BeCd5S4Se2 (Cm) by r²SCAN → electron effective mass 0.16 electron masses
FeAlO4 (P21/c) by GGA-PBEsol (remark: not the ground state) → longitudinal speed of sound in a polycrystal 9.102 km/s, transverse speed of sound in a polycrystal 5.041 km/s, elastic Debye temperature 806.4 K
2H-SiC (P63mc), -0.8% uniaxial strain along [1-100] by GGA-PBEsol (remark: without LO-TO splitting) → highest zone-center phonon 831 cm⁻¹; vs lab value: unstrained SiC (3-layer polytype, F-43m): highest zone-centre phonon 795 cm⁻¹ (Raman)
BaScAgS2Se (Cmcm), at p = 2 GPa by GGA-PBEsol (remark: without LO-TO splitting) → highest zone-center phonon 311 cm⁻¹
TaW2Ti (Imm2), at the lattice parameters of TaW2Mo by MACE-MPA-0 (machine-learned potential) → lowest optical phonon at the zone centre (negative if imaginary) 127.8 cm⁻¹
Ba2Ir2CoRhB4 (C222) by HSE → lowest optical phonon at the zone centre (negative if imaginary) 75.44 cm⁻¹
ordered Ta2W0.5Mo0.5 (P4/mmm) by PET-MAD-S 1.6 (machine-learned potential) → shear modulus (Hill average) 67.33 GPa, Young's modulus (Hill average) 177.8 GPa, elastic constant C11 248.4 GPa, elastic constant C12 124.3 GPa, elastic constant C13 125.9 GPa, elastic constant C33 233.4 GPa
Mg2Si2AsP3 (C2) by HSE → theoretical band gap 1.94 eV
HfZrCl4 (Pm) by rev-vdW-DF2 → volume 20.7 Å³ per atom
In2GaAl2Sb5 (I-4m2) by r²SCAN → volume 31.5 Å³ per atom
ZrPtGe (P63mc) by r²SCAN (remark: doubtful) → Drude plasma energy (mean over directions) 1.984 eV, Drude plasma energy (in the basal plane) 2.190 eV, Drude plasma energy (along c) 1.490 eV
TlScF6 (R-3), +3.6% strain applied along the [0001] axis by r²SCAN (remark: without LO-TO splitting) → highest zone-center phonon 573 cm⁻¹
W8AlC3 (P422) by rev-vdW-DF2 (remark: doubtful: it includes the strain energy of another functional's geometry) → formation energy 0.37 eV per atom
Sc2SbSe (P-6m2) by AM05+SOC → density of states within about 0.2 eV of the Fermi level 0.504 states/eV per atom, mean Fermi velocity 4.027 10⁵ m/s
corundum-type indium(III) oxide (R-3c) by GGA-PBEsol (remark: without LO-TO splitting) → highest zone-center phonon 589 cm⁻¹; vs lab value: highest zone-centre phonon 590.3 cm⁻¹ (powder, room-temperature Raman scattering)
zirconium(IV) sulfide (P63mc) by rVV10 → theoretical band gap 0.92 eV; vs lab value: ZrS2 (phase not stated): band gap 1.7 eV (bulk)
Co2Al5 (C2/m) by HSE → theoretical band gap 0.00 eV
MgCd2Zn2S5 (Imm2), -0.5% biaxial strain in the (001) plane by HSE → theoretical smallest direct gap 2.752 eV, energy relative to the unstrained cell 0.234 meV/atom, mean in-plane stress, positive in tension -0.336 GPa
ordered W0.5Mo0.5O2 (Cmmm), -2.25% strain applied along the [001] axis by r²SCAN → volume 10.8 Å³ per atom
Mg3ZnO4 (C2/m), +0.75% biaxial strain in the (100) plane by GGA-PBEsol → lowest optical phonon at the zone centre (negative if imaginary) 149.3 cm⁻¹, mean lattice thermal conductivity at 300 K 12.19 W/(m K), mean lattice thermal conductivity at 300 K with a single isotope of each element 12.60 W/(m K)
NaLiSrBr4 (Cm) by r2SCAN+D3(BJ)-ATM → formation energy -2.17 eV per atom
InGaAl2N4 (P-42m), (001) biaxial strain, ε = +2% by vdW-DF → energy relative to the unstrained cell 5.870 meV/atom, mean in-plane stress, positive in tension 3.681 GPa
CsTlTeSe4 (Cm) by MACE-MPA-0 (machine-learned potential) → formation energy -0.43 eV per atom
kutnohorite CaMnC2O6 by WC (remark: doubtful: it includes the strain energy of another functional's geometry) → formation energy -1.86 eV per atom
NbTi2MoB4 (Amm2) by HSE → volume 10.5 Å³ per atom
SrLaLiSSe2 (Cmcm) by PET-OMAD-S (machine-learned potential) → bulk modulus 40 GPa
Li3AlGa2O6 (C2/m) by GGA-PBEsol → density 4.567 g/cm³, mean distance to the nearest neighbour 1.984 Å, lattice constant a 4.984 Å, lattice constant b 8.632 Å, lattice constant c 5.068 Å, β of the conventional cell 109.2 °
TiNbZn2 (P4/mmm), +2% strain applied along the [100] axis by GGA-PBEsol → lowest optical phonon at the zone centre (negative if imaginary) 144.4 cm⁻¹
ZrTiCu (Imma) by PET-OMAD-S (machine-learned potential) → volume 16.6 Å³ per atom
HfTaPdSi2 (Cm) by optB88-vdW → theoretical band gap 0.00 eV
ordered AgZn0.5Cd0.5 (I-4m2), at the lattice parameters of Ag2ZnIn by HSE → density of states within about 0.2 eV of the Fermi level 0.248 states/eV per atom, mean Fermi velocity 14.82 10⁵ m/s
ditantalum silicide (I4/mcm) by vdW-DF3-opt2 → density of states within about 0.2 eV of the Fermi level 0.579 states/eV per atom